BaV$_2$O$_5$(SeO$_3$) (Pnma, orthorhombic) | rev-vdW-DF2 | lattice parameter a: 13.918 Å | lattice constant b: 5.399 Å | c-axis length: 8.996 Å; vs experiment: a = 13.929, b = 5.379, c = 8.985 Å (296 K, diffraction, on the paper's own axes)
hexagonal close-packed Ti | vdW-DF-cx | lattice parameter a: 2.903 Å | c-axis length: 4.595 Å; vs experiment: a = 2.95, c = 4.72 Å
NaOsO3 (Pnma) | revPBE | lattice parameter a: 5.456 Å | lattice constant b: 7.688 Å | c-axis length: 5.420 Å; vs experiment: a = 5.384, b = 7.58, c = 5.328 Å (synchrotron powder XRD, on the paper's own axes)
tetragonal TlSe | optB88-vdW | lattice parameter a: 8.119 Å | c-axis length: 7.132 Å; vs experiment: a = 8.04, c = 7.01 Å (TlSe type)
HgF (I4/mmm, tetragonal) | vdW-DF3-opt2 | lattice parameter a: 3.699 Å | c-axis length: 10.971 Å; vs experiment: a = 3.673, c = 10.884 Å
BiNbO4 (Pnna) | DFT-PBEsol | lattice parameter a: 5.694 Å | lattice constant b: 11.661 Å | c-axis length: 4.991 Å; vs experiment: a = 5.683, b = 11.717, c = 4.985 Å (diffraction, on the paper's own axes)
barite (BaSO$_4$) | DFT-HSE06 | lattice parameter a: 8.910 Å | lattice constant b: 5.509 Å | c-axis length: 7.199 Å; vs experiment: a = 8.879, b = 5.454, c = 7.154 Å (diffraction, on the paper's own axes)
ZnSnSb2 (I-42d) | HSE06+D3 | lattice parameter a: 6.215 Å | c-axis length: 12.475 Å; vs experiment: a = 6.28, c = 12.56 Å (chalcopyrite)